DFT results

Crystal & Symmetry & Case & Theory & Remark & Result & experimental value \\
\hline
MnPd3Ge2(011) slab & Pnma & - & r2SCAN & - & surface energy 1.2 J/m² & - \\
Ti2AuBe2 & P4/mbm & - & r2SCAN & - & volume 13 Å³ per atom & - \\
K2FeC4O4 & Fddd & - & r2SCAN & - & formation energy -1.0 eV per atom & - \\
ZnNi7Al16O32 & Cm & - & r²SCAN+U & - & shear modulus 60 GPa; Young's modulus 163 GPa & - \\
1T-titanium(IV) sulfide & - & - & optB86b-vdW & - & formation energy -1.4 eV per atom & formation enthalpy -426.9 kJ/mol (powder, combustion calorimetry) \\
ordered Mg0.2Zn0.8Se & I-4 & - & the study of doping limits (r²SCAN, against HSE06's band edges) & - & p-type doping limit above the valence-band top -0.25 eV; n-type doping limit below the conduction-band bottom -0.09 eV & - \\
MnCo6Al5(010) slab & Cmmm & - & r2SCAN & - & adsorption energy of C by r2SCAN 2.181 eV; adsorption energy of CH3 by r2SCAN 0.45 eV; adsorption energy of C less that of CH3 by r2SCAN 1.73 eV & - \\
Zn3Se2S & Cc & - & the study of doping limits (r²SCAN, against HSE06's band edges) & - & n-type doping limit below the conduction-band bottom -0.06 eV; p-type doping limit above the valence-band top -0.42 eV; lower doping limit -0.42 eV & - \\
LaGeBi(111) slab & Cmcm & - & r2SCAN & on (111), next to Ge and La & barrier to splitting gaseous H2 in r2SCAN 0.57 eV; barrier to splitting adsorbed H2 in r2SCAN 0.68 eV; transition-state energy for splitting H2 in r2SCAN 0.57 eV; energy of H2's fragments side by side in r2SCAN 0.21 eV & - \\
Tb2NiRh2(131) slab & Cmce & ISPIN = 1 & r2SCAN & - & surface energy 1.5 J/m² & - \\
TcFe3Al2 & Cmmm & - & r2SCAN & - & net magnetic moment 0.0 μB per atom & - \\
BaNd2NiO5 & Immm & - & r²SCAN+U & - & bulk modulus 132 GPa & - \\
BaPr2NiO5(100) slab & Immm & - & r²SCAN+U+rVV10 & 4f levels left out & semilocal ionisation energy 3.93 eV; semilocal electron affinity 1.47 eV & - \\
CrCd4In7Sn4As16(103) slab & I-4 & - & r2SCAN & - & surface energy 0.7 J/m² & - \\
Cs3In2I7 & I4/mmm & neutral I vacancy & r²SCAN+rVV10 & - & change of the net moment by a vacancy 0.00 μB & - \\
Ti4TaV & C2/m & - & r2SCAN & - & volume 17 Å³ per atom & - \\
MnFe3Si8 & P4/mmm & (104) surface & RPBE & - & adsorption energy of H by RPBE -0.28 eV; adsorption energy of Cl by RPBE -1.09 eV; adsorption energy of H less that of Cl by RPBE 0.82 eV & - \\
hexagonal HoInO3 & - & - & r2SCAN & 4f moments left out & net magnetic moment 0.0 μB per atom & - \\
tricalcium aluminate & R-3 & - & r2SCAN & - & formation energy -3.2 eV per atom & Ca3Al2O6 (Pa-3): formation enthalpy -3561 kJ/mol (298 K) \\
Cu2GaBSe4 & I-4 & - & HSE06 & - & calculated band gap 2.2 eV & - \\
Cd2Ru2O7 & Fd-3m & - & r2SCAN & - & net magnetic moment 0.0 μB per atom & - \\
Fe3Co3Ga2 & Pmmm & - & r2SCAN & - & formation energy -0.2 eV per atom & - \\
Eu2PBr2 & P-3m1 & - & r²SCAN+rVV10 & the magnetic order is undecided & net magnetic moment 2.6 μB per atom & - \\
zirconium nickel tin half-Heusler & - & - & r2SCAN & - & net magnetic moment 0.0 μB per atom & - \\